DFT results

With r2SCAN meta-GGA, we obtain for YbScAs (space group P-62m, #189) (ISPIN = 1) a theoretical density of 7.36 g cm⁻³, a cohesive energy of 4.02 eV per atom and a N(EF) of 1.122 per eV per atom. With GGA-PBE, we obtain for KSbF6 (space group Cmcm, #63) a mean atomic volume of 27 Å^3/atom. With HSE06+D3, we obtain for SrIF (space group P4/nmm, #129) a computed bandgap energy of 5.3 eV. With HSE06 hybrid DFT, we obtain for MnRhO3 (space group R3) a mean atomic volume of 10 Å^3/atom. Calculations on Rb2CuTaS4 (space group C2, #5) with an optimally tuned hybrid with spin-orbit coupling yield a computed bandgap energy of 4.1 eV. Calculations on rhombohedral La2NiMnO6 with r2SCAN+U yield a magnetization M of 0.5 μB/atom. When La2NiMnO6 (P21/c) is measured, the saturation moment per atom is 0.424 μB (polycrystal, magnetisation at 5 K and 5 T). With PBE+U linear response, we obtain for CsCoO2 (space group C2, #5) (transition: Néel) a paramagnetic Curie temperature θp from linear-response theory of -1026 K, a spin-wave bandwidth (linear response) of 163 meV and a spin-wave velocity vsw from linear-response theory of 52.6 km/s. Calculations on Fe2RhSi (space group P4/nmm, #129) with r2SCAN meta-GGA yield a maximum local magnetic moment of 2.95 μ_B, a μ_0M_s of 1.25 T, an abs((N_↑ − N_↓)/(N_↑ + N_↓)) at EF of 43 % and an energetic preference for ferromagnetism over the lowest-lying alternative ordering of 55 meV per magnetic atom. Calculations on BaBe2(BO3)2 (space group Fddd, #70) with r2SCAN meta-GGA yield a magnetization M of 0.0 μB/atom. Calculations on LiAlS2 (space group Pna21, #33) with r2SCAN+rVV10 yield a theoretical density of 2.07 g cm⁻³, an energy relative to the most stable decomposition products of -77 meV/atom and a cohesive energy of 4.35 eV per atom. Calculations on LaReN3 (space group Pm-3m, #221) with GGA-PBE yield a ΔHf of -0.7 eV per atom. Calculations on NbReGa8 (space group Pm-3m, #221) with r2SCAN meta-GGA yield a mean atomic volume of 20 Å^3/atom.